Simulation summary

[r2SCAN] NiRu (P4/mmm), (110) surface, 5.4 Å film: work function Φ = 4.83 eV
[PBEsol] KFe2As2 (I4/mmm): magnetic moment per atom = 0.33 μB/atom
[PBEsol] Mn3Co2IrGe6 (Cmmm): average bond length from Ir to its 10 closest atoms = 2.517 Å
[PBEsol] Mg3Zn2CdS3Se3 (P31m): calculated density = 3.838 g/cm^3, average distance from each atom to its closest neighbor = 2.411 Å, a-axis lattice constant = 7.033 Å, lattice constant c = 6.556 Å, average bond length from Cd to its 4 closest atoms = 2.606 Å, average bond length from Zn to its 4 closest atoms = 2.410 Å
[PBE] InAlO3 (C2/m) (remark: doubtful: it includes the strain energy of another functional's geometry): ΔE_f = -2.13 eV/atom
[PBE] InGaNAs (P3m1) (remark: doubtful): ⟨v_F⟩ = 3.356 10⁵ m/s
[PBE] YPdGe (F-43m), (110) slab, 9.1 Å film (remark: doubtful): D(E) averaged from about 0.2 eV below to about 0.2 eV above E_F = 0.490 states/eV per atom
[LDA (VWN)] Ta3NbN4 (C2) (remark: doubtful: it includes the strain energy of another functional's geometry): energy relative to the composition-weighted average of NbN and TaN in their I41md forms = -2.330 meV/atom
[PBEsol] InGaN2 (Cm), Cd substituting for Ga (site 1 of 3), 11.1% Cd (remark: doubtful: the moment doesn't fit the electron count, so bands are partly filled on this k-mesh): computed largest gap near E_F = 0.289 eV, computed energy gap between occupied and unoccupied states = 0.000 eV; vs observed: In0.5Ga0.5N (alloy, wurtzite, P63mc): band gap = 1.75 eV (film, 295 K, optical absorption)
[PBE] Ni2GeSi (Pmn21), (100) slab, 5.1 Å film: average distance from each atom to its closest neighbor = 2.287 Å, slab thickness between the outermost nuclei = 3.358 Å, minimum nearest-neighbour distance = 2.245 Å
[LDA] MnNiO2 (P4/mmm), (110) slab, 4.4 Å film (remark: not the ground state): work function Φ = 4.36 eV
[PBE] Al2Cu, (110) film, about 12 Å thick, with Sn for the outermost Al: D(E) averaged from about 0.2 eV below to about 0.2 eV above E_F = 0.315 states/eV per atom
[PBE] Li2GaAlO4 (C2/m), (010) slab, 5.8 Å film: CBM depth below vacuum = 3.17 eV
[PBE] NiFe, (101) film, about 10 Å thick ({111} on the underlying cubic axes), with Al for the outermost Fe: D(E) averaged from about 0.2 eV below to about 0.2 eV above E_F = 0.669 states/eV per atom, spin polarisation of the electronic states near the Fermi level = -29.22 %, largest atomic spin magnetic moment = 2.624 Bohr magnetons
[r2SCAN] Si3CGe2 (Cm), C-site N (N_C) (site 1 of 2), 1 in 6: a-axis lattice constant = 13.56 Å, b lattice parameter = 3.682 Å, lattice constant c = 8.528 Å, mean distance between the dopant and its 4 nearest neighbours = 2.124 Å, relative change in mean atomic volume = 0.746 %
[MEAM (force field)] L10 NiCu (P4/mmm), (110) slab, 10.5 Å film: surface energy = 1.57 J/m^2
[r2SCAN+rVV10] MoSTe (R3m), atomically thin sheet, 1 layer: cleavage energy E_cl = 0.44 J/m^2
[r2SCAN] Rh2As (Fm-3m): a-axis lattice constant = 5.696 Å; vs observed: a = 5.678 Å (α, anti-CaF2 type (C1))
[LDA] zinc-blende tantalum carbide, (110) slab, 6.7 Å film: surface energy = 2.54 J/m^2; vs observed: TaC (phase not stated): mean surface energy = 1.29 J/m² (1373 K)
[PET-OMat-S (machine-learned potential)] TaV2W3 (Cmmm): bulk elastic modulus = 238 GPa
[LDA] α-copper indium diselenide, (110) slab, 4.1 Å film (remark: doubtful: it includes the strain energy of another functional's geometry): surface energy = 0.50 J/m^2
[PBEsol] Ta2Nb3N5 (P-6m2), neutral vacant Ta site (Va_Ta), 40-atom cell: avg. 1NN radial relaxation around the defect (+ outward, − inward) = 0.075 Å, maximum atomic displacement in the host lattice = 0.153 Å
[PBEsol] Hf6ZrC4N3 (R3m), C-site B (B_C) (site 1 of 4), 8.33% B: a-axis lattice constant = 3.242 Å, lattice constant c = 55.45 Å, mean distance between the dopant and its 6 nearest neighbours = 2.320 Å, relative change in mean atomic volume = 0.483 %
[PET-MAD-S 1.6 (machine-learned potential)] TiPt2S2Se4 (P3m1), neutral vacant Ti site (Va_Ti), 36-atom cell, from the pure elements (remark: doubtful: it includes the strain energy of another functional's geometry): defect formation enthalpy ΔH_f = 5.93 eV
[RPBE] TiAlGa2O6 (R3): largest atomic spin magnetic moment = 0.766 Bohr magnetons
[PBEsol] ScInGaAl2N5 (Cm): ΔE_f = -1.02 eV/atom
[PBEsol] Mo6GaAl (Pm-3): D(E) averaged from about 0.4 eV below to about 0.4 eV above E_F = 0.438 states/eV per atom
[PBEsol] chalcopyrite AgGaSe2 (I-42d), (110) surface, 8.6 Å film: E_vac − E_VBM = 5.64 eV
[LDA (VWN)] SiH (P-3m1), atomically thin sheet, 2 layers: computed smallest valence-to-conduction band gap at the same k-point = 2.179 eV
[HSE06@PBE] magnesium silicon phosphide (Pna21), (010) slab, 4.0 Å film: CBM depth below vacuum = 4.01 eV
[LDA] CoB (Pnma), (001) surface, 5.8 Å film: work function Φ = 5.40 eV
[PBE+D3(BJ)] GeSi5N8 (I-4), Si-site Ga (Ga_Si) (site 2 of 2), 1 in 10 (remark: doubtful: it includes the strain energy of another functional's geometry): energy of substitution = 2.82 eV